DFT results

crystal, space group, case, functional, remark, result, observed
cubic silver phosphate, -, -, DFT-PBEsol, -, onset of strong absorption (10 per μm) 3.637 eV; reflectance at 589 nm 15.46 %; refractive index at 589 nm 2.277; extinction coefficient at 589 nm 0.186; refractive index at 193 nm 1.817; extinction coefficient at 193 nm 0.986, "refractive index 1.975 (powder, at 589 nm, grain immersion in index oils)"
MgHg2S3, Cm, Imm2 order, DD-PBE0, -, onset of strong absorption (10 per μm) 2.720 eV; reflectance at 589 nm 20.69 %; refractive index at 589 nm 2.634; extinction coefficient at 589 nm 0.281; refractive index at 193 nm 2.417; extinction coefficient at 193 nm 0.941, -
Ba3Ga3Si2SbO14, P321, -, evGW@r2SCAN, -, onset of strong absorption (10 per μm) 7.431 eV; reflectance at 589 nm 6.484 %; refractive index at 589 nm 1.683; extinction coefficient at 589 nm 0.000; refractive index at 193 nm 1.871; extinction coefficient at 193 nm 0.000, -
TlSbF8, Amm2, -, GW (G0W0 from r2SCAN), -, onset of strong absorption (10 per μm) 6.492 eV; reflectance at 589 nm 4.335 %; refractive index at 589 nm 1.526; extinction coefficient at 589 nm 0.000; refractive index at 193 nm 1.733; extinction coefficient at 193 nm 0.146, -
Li6Pb4TaNbN8, C2, on the lattice of Li6Ba4TaNbN8, LC-ωPBE, -, onset of strong absorption (10 per μm) 7.179 eV; reflectance at 589 nm 14.60 %; refractive index at 589 nm 2.237; extinction coefficient at 589 nm 0.000; refractive index at 193 nm 2.790; extinction coefficient at 193 nm 0.000, -
ordered SnCd3S3.5Se0.5, P3m1, -, hybrid DFT (HSE06), -, onset of strong absorption (10 per μm) 2.334 eV; reflectance at 589 nm 23.81 %; refractive index at 589 nm 2.900; extinction coefficient at 589 nm 0.131; refractive index at 193 nm 2.091; extinction coefficient at 193 nm 1.636, -
HAlS2, Pmn21, -, evGW0@r2SCAN, -, onset of strong absorption (10 per μm) 6.133 eV; refractive index at 193 nm 3.432; extinction coefficient at 193 nm 0.426, -
ordered Cs0.5Rb0.5LaO2, P-6m2, -, rMGGAC, -, onset of strong absorption (10 per μm) 4.831 eV; reflectance at 589 nm 10.38 %; refractive index at 589 nm 1.950; extinction coefficient at 589 nm 0.000; refractive index at 193 nm 2.319; extinction coefficient at 193 nm 0.735, -
MnSO4 (manganese sulfate), C2/c, -, DFT-PBEsol, not the ground state, onset of strong absorption (10 per μm) 4.409 eV; reflectance at 589 nm 8.176 %; refractive index at 589 nm 1.801; extinction coefficient at 589 nm 0.000; refractive index at 193 nm 2.082; extinction coefficient at 193 nm 0.574, -
ordered In0.25Ga0.5Al0.25Sb, Fmm2, -, hybrid DFT (HSE06), -, onset of strong absorption (10 per μm) 1.951 eV; reflectance at 589 nm 41.98 %; refractive index at 589 nm 4.504; extinction coefficient at 589 nm 0.869; refractive index at 193 nm 0.941; extinction coefficient at 193 nm 2.562, -
CsTaN2O8, C2/m, -, TASK, -, onset of strong absorption (10 per μm) 4.266 eV; reflectance at 589 nm 9.466 %; refractive index at 589 nm 1.889; extinction coefficient at 589 nm 0.000; refractive index at 193 nm 1.551; extinction coefficient at 193 nm 0.417, -
AlB2As3, P63mc, -, hybrid DFT (HSE06), -, onset of strong absorption (10 per μm) 3.328 eV; reflectance at 589 nm 28.49 %; refractive index at 589 nm 3.289; extinction coefficient at 589 nm 0.028; refractive index at 193 nm 2.464; extinction coefficient at 193 nm 3.539, -
Mg2Ta2O7, C2/m, -1.5% uniaxial strain along [100], DFT (r2SCAN), -, onset of strong absorption (10 per μm) 5.076 eV; reflectance at 589 nm 10.17 %; refractive index at 589 nm 1.936; extinction coefficient at 589 nm 0.000; refractive index at 193 nm 2.261; extinction coefficient at 193 nm 0.527, -
HgCN2 (mercury(II) cyanamide), P21/c, -0.5% biaxial strain in the (001) plane, r2SCAN+rVV10, -, onset of strong absorption (10 per μm) 3.219 eV; reflectance at 589 nm 16.79 %; refractive index at 589 nm 2.388; extinction coefficient at 589 nm 0.000; refractive index at 193 nm 2.095; extinction coefficient at 193 nm 1.182, -
ordered K0.5Rb0.5UO3, Fm-3m, +3% uniaxial strain along [111], HLE16, -, onset of strong absorption (10 per μm) 1.609 eV; reflectance at 589 nm 21.93 %; refractive index at 589 nm 2.565; extinction coefficient at 589 nm 0.658; refractive index at 193 nm 0.751; extinction coefficient at 193 nm 0.876, -
Lu2NbVO8, C2, -, CAM-B3LYP, -, onset of strong absorption (10 per μm) 7.644 eV; reflectance at 589 nm 11.38 %; refractive index at 589 nm 2.018; extinction coefficient at 589 nm 0.000; refractive index at 193 nm 2.325; extinction coefficient at 193 nm 0.000, -